HSEsol gives CaCuPtSi2 in I-4m2 (+2.4% biaxial strain in the (001) plane, other dimensions held) (remark: without LO-TO splitting) a highest Γ-point phonon frequency of 364 1/cm.
DFT (r2SCAN) gives CdLiRbO2 in C2/m, no. 12 (remark: without LO-TO splitting) a highest Γ-point phonon frequency of 510 1/cm.
PET-OMAD-S (machine-learned potential) gives Ca4In in I4/m (remark: without LO-TO splitting) a highest Γ-point phonon frequency of 157 1/cm.
hybrid DFT (HSE06) predicts that PbZr in Cmcm, no. 63 (remark: without LO-TO splitting) has a highest Γ-point phonon frequency of 189 1/cm.
Stillinger-Weber (force field) gives CdHgZn2Se4 in P-42m (on the lattice of CdHgZn2S4) (remark: without LO-TO splitting) a highest Γ-point phonon frequency of 352 1/cm.
PET-OMAD-S (machine-learned potential) gives Zn4Mg2Se3Te3 in P3m1, no. 156 (remark: without LO-TO splitting) a highest Γ-point phonon frequency of 309 1/cm.
HSEsol predicts that Ga2Ni2MgLa in P-3m1, no. 164 (remark: without LO-TO splitting) has a highest Γ-point phonon frequency of 317 1/cm.
DFT (PBEsol) gives cubic BAs ([110] axis strained uniaxially by -0.8%) (remark: without LO-TO splitting) a highest Γ-point phonon frequency of 698 1/cm. In experiments on unstrained BAs (zinc blende, F-43m), the highest zone-centre phonon is 697.7 cm⁻¹ (single crystal, Raman spectroscopy).
DFT (r2SCAN) gives Al3Nb in Pm-3m, no. 221 (remark: without LO-TO splitting) a highest Γ-point phonon frequency of 352 1/cm.
DFT (r2SCAN) gives Lu2OSeF2 in R-3m, no. 166 (remark: without LO-TO splitting) a highest Γ-point phonon frequency of 544 1/cm.
MACE-MPA-0 (machine-learned potential) gives In2Zr2N in R-3m, no. 166 (remark: without LO-TO splitting) a highest Γ-point phonon frequency of 440 1/cm.
DFT (PBEsol) gives AgZnScY in F-43m, no. 216 (remark: without LO-TO splitting) a highest Γ-point phonon frequency of 179 1/cm.
DFT (r2SCAN) predicts that Sr4SiGeO8 in F222 (+1.5% shear strain between [100] and [001]) (remark: without LO-TO splitting) has a highest Γ-point phonon frequency of 884 1/cm.
hybrid DFT (HSE06) gives GaAg2BaGe in I4mm, no. 107 (remark: without LO-TO splitting) a highest Γ-point phonon frequency of 183 1/cm.
r²SCAN+D3(BJ) predicts that Al2Cd2S2Se3 in P-3m1, no. 164 (remark: without LO-TO splitting) has a highest Γ-point phonon frequency of 572 1/cm.
PET-OMat-S (machine-learned potential) gives Y2In3Ga3As8 in P3m1 (remark: without LO-TO splitting) a highest Γ-point phonon frequency of 248 1/cm.
DFT (PBEsol) predicts that Zn2STe in R3m, no. 160 (+5.4% [0001]/[1-100] shear strain) (remark: without LO-TO splitting) has a highest Γ-point phonon frequency of 322 1/cm.
DFT (PBEsol) predicts that In4N3P in P3m1, no. 156 (remark: without LO-TO splitting) has a highest Γ-point phonon frequency of 538 1/cm.
GFN1-xTB (tight binding) predicts that Si4GeSn3 in P2, no. 3 (remark: without LO-TO splitting) has a highest Γ-point phonon frequency of 453 1/cm.
DFT-LDA gives PdNa2H6 in Fm-3m, no. 225 (remark: without LO-TO splitting) a highest Γ-point phonon frequency of 1983 1/cm.
DFT (r2SCAN) gives Ge4SSeTe2 in R3m, no. 160 (at 4.5 gigapascals) (remark: without LO-TO splitting) a highest Γ-point phonon frequency of 243 1/cm.
SevenNet-0 (machine-learned potential) gives Ni2W in Immm, no. 71 (-2% biaxial strain parallel to (001)) (remark: without LO-TO splitting) a highest Γ-point phonon frequency of 221 1/cm.
BEEF-vdW gives HfZrTiSe6 in P312 (remark: without LO-TO splitting) a highest Γ-point phonon frequency of 247 1/cm.
DFT (PBEsol) gives SnPb5S5Se in P3m1, no. 156 (+3.6% equibiaxial strain in (0001), other strain components zero) (remark: without LO-TO splitting) a highest Γ-point phonon frequency of 212 1/cm.
hybrid DFT (HSE06) gives Ga2AlPAs2 in P3m1 (remark: without LO-TO splitting) a highest Γ-point phonon frequency of 417 1/cm.
r²SCAN+D3(BJ) gives Sn2TiSe6 in P-31m, no. 162 (remark: without LO-TO splitting) a highest Γ-point phonon frequency of 262 1/cm.
DFT (r2SCAN) predicts that PbRaLi2Se4 in I-42m, no. 121 (remark: without LO-TO splitting) has a highest Γ-point phonon frequency of 277 1/cm.
MACE-MPA-0 (machine-learned potential) gives Sn2Rh in I4/mcm, no. 140 (-1% biaxial strain parallel to (001)) (remark: without LO-TO splitting) a highest Γ-point phonon frequency of 167 1/cm.
SevenNet-l3i5 (machine-learned potential) gives Cd3HgS2Te2 in P3m1, no. 156 (in the HgZn3S2Te2 lattice) (remark: without LO-TO splitting) a highest Γ-point phonon frequency of 310 1/cm.
MACE-MPA-0 (machine-learned potential) predicts that HgCdTe2 in Pmm2, no. 25 (remark: without LO-TO splitting) has a highest Γ-point phonon frequency of 142 1/cm.
DFT (r2SCAN) gives SnInAu in Ima2, no. 46 (remark: without LO-TO splitting) a highest Γ-point phonon frequency of 134 1/cm.
DFT (PBEsol) predicts that Pd2Ni3Sn2 in R-3m (remark: without LO-TO splitting) has a highest Γ-point phonon frequency of 226 1/cm.